DFT results

r²SCAN run on MgHg2Zn2Te5 (R3m), (11-20) surface, 4.5 Å film finished: calculated minimum direct energy gap = 2.230 eV
r²SCAN run on Ba2LaYSe4 (P2/m) finished: lattice parameter a = 7.563 Å, lattice parameter b = 4.362 Å, c lattice constant = 7.810 Å
GGA-PBEsol run on Nb1 P1 Ta2, film, in (010) orientation,, film thickness ~14 Å, plane indexed on the ordered lattice, Zr replacing the outermost Nb atoms finished: mean density of states in a window of roughly ±0.2 eV centred on EF = 0.689 states/eV per atom
LDA run on At1 Br2 Cl1 (No. 36) finished: bulk modulus B0 = 22 GPa
HSE run on Mo1 Se7 Te1 Ti2 Zr1 (No. 6) finished: calculated VBM–CBM gap = 0.00 eV
optB88-vdW run on Ir2 Ti1(010) surface (No. 65), film 5.9 angstroms in thickness finished: WF = 4.66 eV
LDA run on B12 Np1(001) surface (No. 225), film 7.4 angstroms in thickness finished: magnetic moment per atom = 0.21 μB per atom
r²SCAN run on Al1 In1 O4 Zn1 (No. 63) finished: lattice parameter a = 5.768 Å, lattice parameter b = 8.794 Å, c lattice constant = 6.349 Å
PET-OMAD-S+D3(BJ) (machine-learned potential) run on CdHfF6 (Fm-3m), (001) surface, 4.2 Å film finished: E_surf = 0.39 J m⁻²
GGA-PBEsol run on Ca2 O4 V1(010) surface (No. 55), film 4.6 angstroms in thickness finished: electron affinity (EA) = 1.67 eV
rev-vdW-DF2 run on As1 Nb1 P1 Ta1 (No. 1), Hf_Nb (next to 2 As and 4 P), sublattice concentration 1/12 finished: calculated HOMO-LUMO gap = 0.000 eV
GGA-PBEsol run on monoclinic SmNbO4 finished: min. internuclear distance = 1.856 Å
SevenNet-0 (machine-learned potential) run on chalcopyrite CuAlTe2, Be_Al, sublattice concentration 1/8 finished: ΔE_sub = 0.38 eV
HLE17 run on TiMo3C2N2 (P3m1) finished: mean density of states in a window of roughly ±0.4 eV centred on EF = 0.342 states/eV per atom, electron spin polarization in an energy window around EF = -0.07 %, max. atomic spin moment ms = 0.763 μ_B
rVV10 run on S3 Se5 Ta2 W2 (No. 156), S_W (q = 0) (site 2 of 2), relative to the pure elements, supercell of 36 atoms finished: ΔEf = 4.02 eV
r²SCAN run on Ga1 Pd2 Sc2(100) surface (No. 71), film 4.3 angstroms in thickness finished: E_surf = 1.52 J m⁻²
r²SCAN run on Hf1 N1 Zr2 (No. 166) finished: mean density of states in a window of roughly ±0.4 eV centred on EF = 0.871 states/eV per atom
r²SCAN run on Al5 As2 In2 P5 (No. 160), V_Al (q = 0) (site 5 of 5), relative to the pure elements, supercell of 42 atoms finished: ΔEf = 5.29 eV
r2SCAN+SOC run on Au1 Ba1 Pd2(11-20) surface (No. 166), film 11.6 angstroms in thickness finished: mean density of states in a window of roughly ±0.2 eV centred on EF = 0.348 states/eV per atom
r2SCAN+rVV10 run on Ga1 Pd1 Sr1 Zn1 (No. 160) finished: mean density of states in a window of roughly ±0.4 eV centred on EF = 0.421 states/eV per atom
SevenNet-l3i5 (machine-learned potential) run on HfZr3NbN5 (Imm2), (010) surface, 6.8 Å film finished: E_surf = 1.21 J m⁻²
HSE run on Al4 Mo1(110) surface (No. 87), film 9.3 angstroms in thickness finished: WF = 4.10 eV
r2SCAN+D3(BJ)-ATM run on Ba2 La1 O1 Ru1 S5 (No. 107) (remark: not the ground state) finished: magnetic moment per atom = 0.29 μB per atom
r²SCAN run on Fe1 Mn1 Si2 (No. 123), V_Fe (q = 0), 32-atom host supercell (remark: doubtful) finished: mean outward displacement of first-shell atoms from the defect site = -0.041 Å, largest host-atom relaxation distance = 0.041 Å
r²SCAN run on chalcopyrite AgAlS2 finished: volume per atom = 21.2 Å^3/atom; vs experiment: volume 20.80 Å³/atom (diffraction)
HSE run on Mg2NiO3 (P-3m1), (11-20) surface, 4.5 Å film (remark: doubtful: the run may have ended in a false, metastable or unconverged electronic or spin state) finished: max. atomic spin moment ms = 1.332 μ_B
r²SCAN run on KGaPo2 (I4/mcm), (101) surface, 8.2 Å film finished: calculated VBM–CBM gap = 1.30 eV
GGA-PBEsol run on O2 Sr1 Zn1(100) surface (No. 62), film 8.7 angstroms in thickness (remark: doubtful: the cells may differ in a second way, such as a distortion that only some of them made, so their differences needn't come from the stated change) finished: electron affinity (EA) = 3.86 eV
GGA-PBEsol run on Cd4 Hf3 O12 Sn1 (No. 2) finished: volume per atom = 12.3 Å^3/atom
r²SCAN run on La3 P2 S1 (No. 164) finished: mean density of states in a window of roughly ±0.2 eV centred on EF = 0.300 states/eV per atom
r2SCAN+D3(BJ) run on Sn2Se3 (R-3m) finished: volume per atom = 26.0 Å^3/atom
LAK run on Al2 Sb1 Zr5 (No. 69) finished: mean density of states in a window of roughly ±0.4 eV centred on EF = 1.006 states/eV per atom